Computed values

orthorhombic AgCuNiSn (Pmm2) by PET-OMat-S (machine-learned potential) → lowest optical phonon at the zone centre (negative if imaginary) 49.37 cm⁻¹
AgCuIn2 (P3m1) by PBEsol → density 8.674 g/cm³, mean distance to the nearest neighbour 2.728 Å, lattice constant a 3.157 Å, lattice constant c 8.897 Å, mean distance from the In site to its 12 nearest neighbours 3.097 Å
tetragonal BaSrTi₂O₆ (I4mm) by rSCAN (remark: doubtful: it includes the strain energy of another functional's geometry) → formation energy -3.43 eV per atom
orthorhombic HfZrC₂ (Imma) by PET-MAD-S 1.6 (machine-learned potential) → formation energy -1.09 eV per atom
tetragonal Sb (P4/mmm) by PBE → volume 30.1 Å³ per atom [experiment: Sb (R-3m): volume = 30.14 Å³/atom (diffraction)]
cubic CaMn₂Se₄ (Fd3̄m) by PBE → density of states within about 0.4 eV of the Fermi level 0.499 states/eV per atom, spin polarisation near the Fermi level 92.82 %, largest spin moment on one atom 3.806 μB
SrMgH4 (P4/mmm) by MACE-MPA-0 (machine-learned potential) → formation energy -0.32 eV per atom
HfRuP (P-62m) by PBE (remark: doubtful: it includes the strain energy of another functional's geometry) → formation energy -1.08 eV per atom
KLaHf2O6 (I-42m), +1.5% uniaxial strain along [001] by HSE06@PBE → computed smallest direct gap 6.081 eV
rhombohedral Ag₂TaNbO₆ (R3̄) by MACE-MPA-0 (machine-learned potential) → elastic constant C44 66.90 GPa, Poisson's ratio (Hill average) 0.314, longitudinal speed of sound in a polycrystal 5.765 km/s, transverse speed of sound in a polycrystal 3.003 km/s, elastic Debye temperature 430.3 K
orthorhombic HfZrSi₂O₈ (C222), lattice parameters set to HfZrTi₂O₈ values by PBEsol (remark: doubtful) → hole mass (harmonic mean over directions) 6.936 m_e
rhombohedral TaNbCN (R3m) by PBE → lattice constant a 3.154 Å, lattice constant c 15.51 Å, density 11.19 g/cm³, mean distance to the nearest neighbour 2.196 Å
trigonal Mg₂Zn₂S₃Se (P3m1) by r²SCAN → formation energy -1.25 eV per atom
WSSe (P-3m1), -1% biaxial strain in the (0001) plane by GFN1-xTB (tight binding) → hole mass (harmonic mean over directions) 0.796 m_e, energy relative to the unstrained cell 2.483 meV/atom, mean in-plane stress, positive in tension -2.261 GPa
AsNbTe₄, 2D sheet by PBE → density of states within about 0.2 eV of the Fermi level 0.456 states/eV per atom
rhombohedral Ga₂TeSe (R3m) by PBEsol+D3 (remark: without LO-TO splitting) → highest zone-center phonon frequency 300 cm⁻¹
tetragonal NaMn₂InTe₄ (I4̄2m), +1.5% uniaxial strain parallel to [110] by PBE → volume 34.8 Å³ per atom
orthorhombic Ca₂BiNbO₆ (Amm2) by AM05 → mean electron effective mass 0.95 electron masses
Mo₂ReS₅Se, 2D sheet, both in-plane lattice constants changed by +1.6% by CHGNet 0.3.0 (machine-learned potential) → energy relative to the unstrained cell 5.797 meV/atom, mean in-plane stress, positive in tension 1.826 N/m
triclinic HFeSe₂ (P1̄) by PBE → formation energy -0.04 eV per atom
orthorhombic HfSnO₄ (Cmmm), +3% uniaxial strain parallel to [100] by rev-vdW-DF2 → computed band gap 1.98 eV
hexagonal TiSSe (P6̄m2) by PBE+D3(BJ) → density 4.495 g/cm³, mean distance to the nearest neighbour 2.480 Å, lattice constant a 3.384 Å, lattice constant c 23.68 Å, mean distance from the Ti site to its 6 nearest neighbours 2.494 Å
thortveitite-type In₂Si₂O₇, 12 GPa by PBEsol → static dielectric constant 11.1
hexagonal Sr₂Br₃I (P6̄m2), +2.25% equibiaxial strain in (101̄0) by GLLB-SC → hole mass (harmonic mean over directions) 2.867 m_e
monoclinic In₄PSb₃ (Cm), (010) in-plane biaxial strain of +2.4%, no out-of-plane cell relaxation by PET-OMAD-S+D3(BJ) (machine-learned potential) → energy relative to the unstrained cell 12.28 meV/atom, mean in-plane stress, positive in tension 2.520 GPa
Li2PdIn (F-43m) by PBEsol (remark: without LO-TO splitting) → highest zone-center phonon frequency 382 cm⁻¹
β-PbO2 (P42/mnm) by r²SCAN → volume 14.2 Å³ per atom [experiment: volume = 13.88 Å³/atom (diffraction)]
tetragonal SrCaCu₂O₄ (I4/mmm), (001) in-plane biaxial strain of +1%, no out-of-plane cell relaxation by PBE → computed band gap 0.00 eV
orthorhombic SrRuO₃ (Imma) by PBEsol (remark: doubtful: it includes the strain energy of another functional's geometry) → formation energy -1.86 eV per atom
Se3Cl2 (P21/c), -2.4% uniaxial strain along [100] by LDA → energy relative to the unstrained cell 1.570 meV/atom, uniaxial stress, positive in tension -0.831 GPa
rutile IrO₂, +1% equibiaxial strain in (110) by MACE-MPA-0 (machine-learned potential) → energy relative to the unstrained cell 3.848 meV/atom, mean in-plane stress, positive in tension 5.440 GPa
rhombohedral MgZnSiGeO₆ (R3), (0001) in-plane biaxial strain of +3%, no out-of-plane cell relaxation by HSE06 → computed smallest direct gap 4.684 eV